ordered Mg0.5Cd0.5O in I-42d by PET-OMAD-S (machine-learned potential) (remark: without LO-TO splitting) → highest Γ-point phonon frequency 538 1/cm
In6CdZn2Y3 in C2/m by HSE06 → computed energy band gap 0.00 eV
CuScOTe in P4/nmm by HSE06 → computed energy band gap 1.29 eV
V2Ba2Se2OF2 in I4/mmm, uniaxial strain ∥ [100]: -0.75% by PBEsol+DMFT (remark: not the ground state) → largest local d moment surviving at long times in the paramagnet 2.906 μB, max. instantaneous d moment 3.010 μB
MgWRh2 in P4/mmm by r2SCAN → bulk modulus B 180 GPa
PdSrF6 in Fm-3m by HLE17 (remark: doubtful) → directionally averaged hole effective mass (harmonic mean) 7.264 m₀
GaAlSTe2 in Cc by MACE-MPA-0 (machine-learned potential) → G_Hill 14.78 GPa, polycrystalline Young's modulus (Hill) 36.39 GPa, frequency of the highest optical mode at Γ in the computed cell 441.4 1/cm, formation energy referenced to the Imm2 phases of Ga2STe2 and Al2STe2 2.573 meV per atom, Voigt-Reuss-Hill Poisson ratio ν_VRH 0.231, longitudinal wave velocity of the polycrystalline aggregate 3.160 km s⁻¹
SnPb3STeSe2 in Pmm2, +1% uniaxial strain along [100] by r2SCAN → maximum distance from Se to its first-shell neighbors 3.307 Å, ⟨ε_⊥⟩ -0.351 %
ScYRb2Se4 in P2/m, uniaxial strain ∥ [001]: +1.2% by r2SCAN (remark: without LO-TO splitting) → highest Γ-point phonon frequency 246 1/cm
ZrSnHf2Se8 in P3m1 by r2SCAN+rVV10 → computed energy band gap 0.65 eV
TaWGe in P4/nmm by HSE06 → cell volume per atom 16.3 Å³/atom
AgCu3Br4Cl4 in C2/m by rVV10 → magnetic moment per atom 0.15 μB/atom
Al7As2Sb5 in R3m, uniaxial strain ∥ [11-20]: +1% by PBEsol → computed energy band gap 0.30 eV
Au2RbK2CsP2 in Pm, ε_biax = +1% in the (001) plane by r2SCAN+D3(BJ) → computed direct band gap 1.194 eV
rutile SnO2 in P4_2/mnm, uniaxial strain ∥ [100]: -1.2% by PBEsol → lowest zone-center optical phonon frequency (negative if imaginary) 104.0 1/cm, κ_l,avg (300 K) 36.04 W/(m·K), κ_lat ⊥ c at 300 K 30.73 W/(m·K), lattice thermal conductivity in the c direction at 300 K 46.67 W/(m·K), average lattice thermal conductivity of the isotopically pure crystal at 300 K 37.84 W/(m·K); vs expt.: unstrained SnO2 (P42/mnm): thermal conductivity 0.29 W/(cm K), thermal conductivity 98 W/(m K) (along c, 300 K); unstrained SnO2 (rutile, P42/mnm): thermal conductivity 55 W/(m K) (in the basal plane)
Hg4MgSTe4 in Imm2, uniaxial strain ∥ [001]: -2% by r2SCAN → unit-cell parameter a 4.585 Å, cell length b 4.612 Å, cell parameter along the c axis 30.89 Å, theoretical density 6.961 g/cc, mean nearest-neighbour distance 2.739 Å, shortest bond length from Hg to its first coordination sphere 2.653 Å